{"formula": "LaCuMnGe2", "sg": "I-4m2, #119", "xc": "GGA-PBEsol", "remark": "without LO-TO splitting", "maximum zone-center phonon frequency (no LO-TO splitting) [cm^-1]": 255}
{"formula": "In2Ga3As4Sb", "sg": "R3m, #160", "case": "in the In2Ga3P4Sb lattice", "xc": "r2SCAN meta-GGA", "remark": "without LO-TO splitting", "maximum zone-center phonon frequency (no LO-TO splitting) [cm^-1]": 290}
{"formula": "alpha-N", "sg": "Pa-3", "experiment": "highest zone-centre phonon = 2328 cm⁻¹ (Raman)", "xc": "rVV10", "remark": "without LO-TO splitting", "maximum zone-center phonon frequency (no LO-TO splitting) [cm^-1]": 2320}
{"formula": "Ti2Ge2O7", "sg": "C2/m, #12", "case": "in the Ti2Si2O7 lattice", "xc": "MACE-MPA-0 (machine-learned potential)", "remark": "without LO-TO splitting", "maximum zone-center phonon frequency (no LO-TO splitting) [cm^-1]": 981}